First-principles data

## ordered Ba0.5Ca1.5La in No. 123
HSE12s results
calculated bandgap: 0.00 eV

## SrPbN2 in No. 122
DFT-r2SCAN results
me*: 0.23 mₑ

## SnO2 in I4/m
DFT-PBEsol results
average volume per atom: 15.2 Å^3/atom
measured: SnO2 (P42/mnm): volume = 11.92 Å³/atom (diffraction)

## MnP-type PtGe in No. 62
DFT-r2SCAN results
remark: without LO-TO splitting
ω_max(Γ): 251 cm⁻¹

## YCrF6 in R-3, -1.5% biaxial strain in the (0001) plane
r2SCAN+rVV10 results
net spin moment: 0.38 μB per atom

## RbLiCdS2 in No. 119
M11-L results
hole eff. mass (directional harmonic avg.): 1.040 mₑ

## Ni2CuSn in No. 119
DFT-PBEsol results
average volume per atom: 12.8 Å^3/atom
measured: Ni2CuSn (Fm-3m): volume = 13.05 Å³/atom (diffraction)

## ordered Mg0.2Cd0.8Se in No. 119
BEEF-vdW results
hole eff. mass (directional harmonic avg.): 0.248 mₑ
G_VRH: 14.49 GPa
VRH Young's modulus: 39.00 GPa
elastic constant C11: 66.26 GPa
elastic constant C12: 24.35 GPa